Simulation summary

Crystal & Space group & System & Method & Remark & Result & lab value \\
\hline
rhombohedral LaAlO3 & - & (0001) plane strained biaxially by -1.5% & r²SCAN & - & calculated band gap 4.26 eV & unstrained LaAlO3 (R-3c): band gap 5.6 eV (single crystal, optical measurement) \\
CsRbOsO4 & I-4 & - & MACE-MPA-0 (machine-learned potential) & - & V/N 27.8 Å³ per atom & - \\
ZnZrTa & Cmme & - & PBEsol & - & lowest q = 0 optical phonon frequency ν_opt (minus sign if imaginary) 40.15 cm⁻¹ & - \\
Pt5Ga & C2/m & - & PBEsol & without LO-TO splitting & highest-frequency Γ mode without LO–TO splitting 202 cm⁻¹ & - \\
B4PAs2Sb & Pmm2 & - & GFN1-xTB (tight binding) & - & Voigt–Reuss–Hill shear modulus 116.9 GPa; Hill-averaged Young's modulus 278.2 GPa; Poisson's ratio (Hill) 0.190; Vickers hardness (empirical model) 17.65 GPa; polycrystalline P-wave velocity 7.581 km s⁻¹; transverse acoustic velocity v_T in polycrystalline form 4.690 km s⁻¹ & - \\
Mg2SeTe & P3m1 & - & r²SCAN & without LO-TO splitting & highest-frequency Γ mode without LO–TO splitting 296 cm⁻¹ & - \\
Hf2GaBi3 & P-4m2 & (001) plane strained biaxially by -4.5% & r²SCAN & - & relative change in the (001) interplanar spacing 2.929 % & - \\
MnVFe10 & C2/m & - & PBEsol & doubtful & bulk elastic modulus 215 GPa & - \\